DFT results

r2SCAN+SOC gives Cu2CdSnSTe3 (Cm) (at 2 GPa) (remark: doubtful: the gap is so narrow that the bands may be crossed or inverted) a calculated E_gap of 0.1 eV.

HSE12 predicts that Cu7Te (Fm-3m) (on the lattice of Pd7Te) has a calculated E_gap of 0.0 eV.

HSE06 predicts that hexagonal YAlGa (P-6m2) has a calculated E_gap of 0.0 eV.

HSE06 predicts that tetragonal FeCoSi₄ (I422) has a calculated E_gap of 0.0 eV.

HISS predicts that tetragonal CaRu₂P₂ (I4/mmm) (on the lattice of YbRu2P2) has a calculated E_gap of 0.0 eV.

r2SCAN predicts that monoclinic Ta₂WO₈ (Cm) has a calculated E_gap of 2.1 eV.

HSE03 gives orthorhombic YPd (Cmcm) (-1.2% uniaxial strain along [010]) a calculated E_gap of 0.0 eV.

HSE06 predicts that hexagonal ordered Li₃As₀.₅Sb₀.₅ (P-6m2) has a calculated E_gap of 0.9 eV.

HSE06 predicts that C15 TiCr₂ (+1% uniaxial strain along [111], other dimensions held) has a calculated E_gap of 0.0 eV.

LDA+SOC gives tetragonal MoPd₃ (I4/mmm) a calculated E_gap of 0.0 eV.

r2SCAN+D3(BJ) predicts that tetragonal Au₂CdSiTe₄ (I-42m) has a calculated E_gap of 0.0 eV.

evGW0@PBEsol gives trigonal K₂CuIrH₆ (P-3m1) (-0.5% biaxial strain in the (0001) plane) a calculated E_gap of 3.7 eV.

rVV10 gives monoclinic PtPd₂Tl (C2/m) a calculated E_gap of 0.0 eV.

In the lab, SiTe (amorphous) shows an optical gap of 1.24 eV (mobility edge to mobility edge transition, pump-probe reflectivity). rSCAN gives cubic SiTe (Fm-3m) a calculated E_gap of 0.0 eV.

HSE06 gives orthorhombic HfNb₂TaC₄ (Pmm2) a calculated E_gap of 0.0 eV.

DD-PBE0+SOC gives HSbS2 (C2/m) (+2.4% biaxial strain in the (010) plane, other dimensions held) a calculated E_gap of 2.0 eV.

PBEsol0+SOC gives tetragonal ordered Mg₀.₂Cd₀.₈O (I-4) (-2.25% uniaxial strain along [001]) a calculated E_gap of 2.2 eV.

In experiments on BaO (Fm-3m), the band gap is 4.2 eV (single crystal). GW (G₀W₀@PBEsol) gives NiAs-type BaO (P6₃/mmc) (started as P63/mmc) a calculated E_gap of 3.7 eV.

LDA gives cubic ErCu₄Zn (F-43m) (on the lattice of ScCu4Zn) a calculated E_gap of 0.0 eV.

HSE06 predicts that Mg4SnSe5 (Immm) has a calculated E_gap of 0.9 eV.

r2SCAN gives hexagonal Y₂CN₂O₂ (P6₃/mmc) a calculated E_gap of 4.4 eV.

HSE06 predicts that AlBNP (P3m1) (-3% uniaxial strain along [1-100], other dimensions held) has a calculated E_gap of 1.7 eV.

r2SCAN gives orthorhombic RhGaS (Pmn2₁) (-2% uniaxial strain along [010]) a calculated E_gap of 0.4 eV.

Experiment gives unstrained CdS (P63mc) a band gap of 2.5 eV. TM predicts that rock-salt CdS (Fm-3m) (+2% biaxial strain in the (111) plane) has a calculated E_gap of 0.5 eV.